Q: What does PBEsol give for a (100) slab of monoclinic InAlS₂ [C2, no. 5] (20.0 Å thick film)?
A: The CBM depth below vacuum is 3.46 eV.

Task: estimate the r2SCAN result for a (100) slab of tetragonal NaAgIn₂Te₄ [I4̄2m, no. 121] (12.8 Å thick film).
Answer: CBM depth below vacuum 4.22 eV

Q: What does HSE06 give for the (11-20) surface of RbScTe2 [R-3m] (10.6 Å film)?
A: The CBM depth below vacuum is 2.70 eV.

Q: What does HSE06 give for the point defect Te_Se (site 2 of 5) in a sheet of W₂Mo₃Se₁₀ (1 out of 20) (remark: doubtful)?
A: The CBM depth below vacuum is 3.56 eV.

Task: estimate the HSE06+D3 result for a sheet of SiBiTe3 [R-3] (2 layers).
Answer: CBM depth below vacuum 3.82 eV

Task: estimate the r2SCAN result for a (100) slab of orthorhombic Ca₂CdBi₂ [Cmc2₁, no. 36] (9.5 Å thick film).
Answer: CBM depth below vacuum 3.46 eV

Task: estimate the HSE06 result for a two-dimensional structure of trigonal Li₂ReBr₆ [P3̄1m, no. 162] (layer count 1) (remark: not the ground state).
Answer: CBM depth below vacuum 4.63 eV

In the lab, BaO (Fm-3m) shows an electron affinity of 0.57 eV (powder, quoted from Tsou and Hensley).
Task: estimate the r2SCAN result for the (10-10) surface of BaO [P63/mmc] (7.8 Å film).
Answer: CBM depth below vacuum 0.83 eV

Q: What does PBEsol give for the neutral point defect V_Ge (3-fold site) in a sheet of Ge₂O₃ (calculated in a cell of 30 atoms) (remark: doubtful)?
A: The CBM depth below vacuum is 2.80 eV.

Task: estimate the TASK result for the (100) surface of MgHgS2 [Pna21] (10.6 Å film).
Answer: CBM depth below vacuum 3.50 eV

Q: What does HSE06 give for a (010) slab of orthorhombic K₃F₂Br [Immm, no. 71] (13.1 Å thick film)?
A: The CBM depth below vacuum is 0.95 eV.

Q: What does optB86b-vdW give for a (112̄0) surface slab of lead monotelluride (PbTe) (approximately 11 Å thick, with Hg on the outermost Pb sites)?
A: The CBM depth below vacuum is 4.73 eV.

Task: estimate the HSEsol result for a (112̄0) slab of trigonal RbLiPbCl₆ [P312, no. 149] (6.6 Å thick film).
Answer: CBM depth below vacuum 5.49 eV

Task: estimate the r2SCAN result for the (11-20) surface of HgZnO2 [R-3m] (6.4 Å film).
Answer: CBM depth below vacuum 4.18 eV

Q: What does MVS give for a (112̄0) slab of rhombohedral strontium monouranate (SrUO₄) [R3̄m, no. 166] (7.8 Å thick film)?
A: The CBM depth below vacuum is 2.83 eV.

Task: estimate the LDA result for the (110) surface of Ta2Se3 [P21/m] (5.9 Å film).
Answer: CBM depth below vacuum 4.56 eV

Q: What does SCAN give for the (11-20) surface of CsRhSe2 [R3m] (7.8 Å film)?
A: The CBM depth below vacuum is 2.52 eV.

Q: What does PBEsol give for a (112̄0) slab of rhombohedral Ca₄N₂ClI [R3̄m, no. 166] (7.4 Å thick film)?
A: The CBM depth below vacuum is 1.88 eV.

Q: What does r2SCAN give for a (110) slab of monoclinic elemental silicon (Si) [P2₁/m, no. 11] (H-capped slab of thickness 9.7 Å)?
A: The CBM depth below vacuum is 3.58 eV.

Task: estimate the mTASK result for the (010) surface of InAl3P3As [Cm] (9.9 Å film).
Answer: CBM depth below vacuum 3.79 eV

Q: What does HSE06 give for a (010) slab of orthorhombic Cs₂PdTe₂ [Immm, no. 71] (12.3 Å thick film)?
A: The CBM depth below vacuum is 3.36 eV.

Task: estimate the rev-vdW-DF2 result for a sheet of Ga2SeS [R3m] (1 layer) (remark: doubtful).
Answer: CBM depth below vacuum 3.98 eV

Q: What does TASK give for a (112̄0) slab of rhombohedral ScInS₂ [R3̄m, no. 166] (3.7 Å thick film)?
A: The CBM depth below vacuum is 2.79 eV.

Q: What does HSE06 give for the (110) surface of Cs2LuAgF6 [Fm-3m] (9.7 Å film)?
A: The CBM depth below vacuum is 2.79 eV.